crystal; space group; system; experiment; functional; remark; result
Na2AlBO4; I-4; -; -; AFQMC on the volume (with the RPA's size correction and r2SCAN's curve); -; "bulk modulus by AFQMC 113 GPa; volume by AFQMC 10.31 Å³ per atom"
CaGeN2; I-42d; -; -; r2SCANh; -; "theoretical least direct gap 4.09 eV; density 4.47 g/cm³; energy above competing phases 9 meV/atom"
CrMn2O6Sb; P21/c; -; -; r2SCAN+U; -; magnetic moment 0.00 μB per atom
GdNiO4Sr; I4mm; -; -; r2SCAN meta-GGA; -; formation energy -2.62 eV per atom
Hf2O; Pnnm; -; -; r2SCAN meta-GGA; -; bulk modulus 183 GPa
HS2Sb; Pnma; -; -; r2SCAN+rVV10; -; "shear modulus 11 GPa; Young's modulus 28 GPa"
Ba2OTe; P4/nmm; -; -; r2SCAN+rVV10; -; formation energy -2.52 eV per atom
Li2Co5GeB2; P4/mbm; -; -; r2SCAN meta-GGA; the magnetic order is undecided; "largest atomic moment 1.07 μB; magnetisation 0.07 T; size of the spin polarisation at Fermi level 17 %"
half-Heusler PtSnTi; -; (111) facet; -; r2SCAN meta-GGA; -; surface energy 1.64 J/m²
La3N2Cl3; Cmcm; -; -; r2SCAN+rVV10; -; volume 22.3 Å³ per atom
BeS5Zn4; I-4; -; -; r2SCAN meta-GGA; -; "density 3.89 g/cm³; energy above competing phases 9 meV/atom; cohesive energy 3.47 eV/atom"
AlHS; Pnnm; -; -; r2SCAN+rVV10; -; "shear modulus 19 GPa; Young's modulus 42 GPa"
rock-salt lead monotelluride; Fm-3m; -; bulk modulus 39.8 GPa; r2SCAN+rVV10; -; bulk modulus 45 GPa
Ga4Mn3Ni9; P4/mmm; -; -; r2SCAN meta-GGA; -; volume 11.8 Å³ per atom
Cs2LiO4V; Cmc21; -; volume 19.02 Å³/atom (diffraction); r2SCAN meta-GGA; -; volume 18.9 Å³ per atom
Cu3NaO12Ru4; Im-3; -; -; derived from VASP (r2SCAN) and from the RPA on formation and cohesion (on r2SCAN's orbitals); -; excess of the RPA's formation energy over the functional's 0.14 eV per atom
Hf2Si2Zr; Pmc21; -; -; a learned potential, at 300 K with vibrations, on a structure that the potential relaxed and DFT didn't; -; volume at 300 K with vibrations by a learned potential 18.23 Å³ per atom
CrN2; P63/mmc; (10-10) surface, no spin; -; r2SCAN meta-GGA; -; surface energy 3.10 J/m²
Al4CdSSb4; R3m; (11-20) facet; -; r2SCAN+rVV10; -; surface energy 0.70 J/m²
MgZrF6; Fm-3m; -; -; HSE06 hybrid DFT; -; "theoretical least direct gap 9.15 eV; theoretical band gap with spin-orbit coupling 9.11 eV"
CaPbTe2; R-3m; (0001) facet; -; r2SCAN+rVV10; -; surface energy 0.52 J/m²
SrTe2; Pa-3; -; -; r2SCAN+U+rVV10; -; "density 4.70 g/cm³; energy above competing phases 121 meV/atom"
Fe3NiSi; R3m; (11-20) facet; -; r2SCAN meta-GGA; -; surface energy 2.18 J/m²
B2Ba3Pd7; R-3m; -; -; r2SCAN meta-GGA; -; volume 18.7 Å³ per atom